According to r2SCAN+rVV10, KAsP$_2$S$_6$ in P2$_1$, monoclinic has an atomic volume of 24.0 Å³/atom.
At the r2SCAN+rVV10 level, Zn$_2$H$_3$(BF$_4$) in Pmn2$_1$, orthorhombic shows an atomic volume of 11.7 Å³/atom.
At the r2SCAN+rVV10 level, RbPt$_4$Si$_4$ in I4/m, tetragonal shows an atomic volume of 18.2 Å³/atom.
According to r2SCAN meta-GGA, MgCu2-type BaPd$_2$ has an atomic volume of 21.4 Å³/atom.
According to r2SCAN meta-GGA, Ta$_3$Ru$_4$Ir$_2$B$_6$ in P1, triclinic has an atomic volume of 11.3 Å³/atom.
At the r2SCAN meta-GGA level, Tm$_2$ZnGa$_3$ in P3m1, trigonal shows an atomic volume of 19.1 Å³/atom.
At the r2SCAN meta-GGA level, YC2H in Cmcm shows an atomic volume of 10.1 Å³/atom.
At the r2SCAN meta-GGA level, YBe$_2$Si$_2$ in P$\bar{3}$m1, trigonal shows an atomic volume of 16.7 Å³/atom.
According to r2SCAN meta-GGA, Na$_5$Bi$_2$H in C2/m, monoclinic has an atomic volume of 26.5 Å³/atom.
At the r2SCAN meta-GGA level, CdReCO$_6$ in P$\bar{1}$, triclinic shows an atomic volume of 16.1 Å³/atom.
At the r2SCAN meta-GGA level, Zr$_5$Ti$_3$Ge$_4$O$_{24}$ in C2, monoclinic shows an atomic volume of 10.4 Å³/atom.
According to r2SCAN+rVV10, Ni3Sn-type La$_3$Al in P6$_3$/mmc, hexagonal has an atomic volume of 30.4 Å³/atom.
According to r2SCAN meta-GGA, CaPb3 in Imm2 has an atomic volume of 30.4 Å³/atom. Experiment gives CaPb3 (Pm-3m) a volume of 29.25 Å³/atom (diffraction).
According to r2SCAN+rVV10, Cs$_2$NaAlAs$_2$ in Ibam, orthorhombic has an atomic volume of 30.4 Å³/atom.
At the r2SCAN meta-GGA level, LiNbMoO$_6$ in R3, rhombohedral shows an atomic volume of 11.8 Å³/atom.
According to r2SCAN+rVV10, CuGaI$_4$ in I$\bar{4}$, tetragonal has an atomic volume of 35.2 Å³/atom. As measured, it has a volume of 35.91 Å³/atom (diffraction).